{"formula": "CaY₃MgInSe₈", "sg": "Pmc2₁", "xc": "HSE06 hybrid DFT", "calculated least direct gap [eV]": 2.74, "calculated band gap with spin-orbit coupling [eV]": 2.61}
{"formula": "AgBi₅Nb₄O₁₈", "sg": "Pmc2₁", "xc": "HSE06 hybrid DFT", "calculated least direct gap [eV]": 2.79, "calculated band gap with spin-orbit coupling [eV]": 2.76, "density [g/cm³]": 7.72, "energy above competing phases [meV/atom]": 23}
{"formula": "Al3F11", "sg": "P21/c", "xc": "PBE0", "volume [Å³/atom]": 11.0}
{"formula": "Ba4Nb14O23", "sg": "Cmmm", "xc": "r2SCAN meta-GGA", "volume [Å³/atom]": 13.2, "observed": "volume = 13.10 Å³/atom (diffraction)"}
{"formula": "Ga8Al7Ge2SiAs14", "sg": "Fmm2", "case": "(100) surface", "xc": "r2SCAN meta-GGA", "remark": "on the Ga2Al2GeAs3 side of (100), with the saddle 0.58 eV below the gas", "barrier to splitting gaseous NH3 in r2SCAN [eV]": 0.00}
{"formula": "VWMn₂Fe₂AlSi", "sg": "P4̄m2", "xc": "r2SCAN meta-GGA", "volume [Å³/atom]": 11.6}
{"formula": "Zn3In3As4Te2", "sg": "P-4m2", "case": "(213) surface", "xc": "r²SCAN+rVV10", "surface energy [J/m2]": 0.66}
{"formula": "ordered W₀.₇₅Mo₀.₂₅C", "sg": "P6̄m2", "case": "dilute solid solution of copper", "xc": "GGA-PBEsol", "heat of solution of Cu [eV]": 4.00, "heat of solution of Cu at saturation [eV]": 4.00, "change of volume by one atom of Cu [Å³]": -0.8, "excess of the heat at saturation over that from the element [eV]": 0.00}
{"formula": "PdPtHf₁₅Ti₇O₄₈", "sg": "Cmm2", "xc": "r²SCANh", "formation energy [eV/atom]": -3.36}
{"formula": "Sc₂CuC", "sg": "P4/nmm", "xc": "r2SCAN meta-GGA", "shear modulus [GPa]": 55, "Young's modulus [GPa]": 143}
{"formula": "ThPtPb", "sg": "F4̄3m", "xc": "r²SCAN+rVV10", "volume [Å³/atom]": 26.6}
{"formula": "CaHfGe2Se6", "sg": "R3", "case": "neutral Se vacancy", "xc": "HSE06+D3", "change of the net moment by a vacancy [μB]": 0.00}
{"formula": "Ba2SiTe2S2", "sg": "P21/m", "xc": "r²SCAN+rVV10", "electrons' least distance to the next band, among the states near their edge [eV]": 0.33, "electron mass in the lightest direction [mₑ]": 0.28, "electron mass in the heaviest direction [mₑ]": 1.92, "distance from the electrons' edge to the other spin's [eV]": 0.00, "electrons' distance to the next band at their edge [eV]": 0.51, "holes' least distance to the next band, among the states near their edge [eV]": 0.39}
{"formula": "YIn3O6", "sg": "Ia-3", "xc": "HSE06 hybrid DFT", "calculated least direct gap [eV]": 3.32, "calculated band gap with spin-orbit coupling [eV]": 3.25, "density [g/cm³]": 6.51, "energy above competing phases [meV/atom]": 38}
{"formula": "CuV₂O₆", "sg": "Pbcn", "xc": "HSE06 hybrid DFT", "calculated least direct gap [eV]": 3.72}
{"formula": "K2HgGeS4", "sg": "I-42m", "xc": "r2SCAN meta-GGA", "formation energy [eV/atom]": -0.88}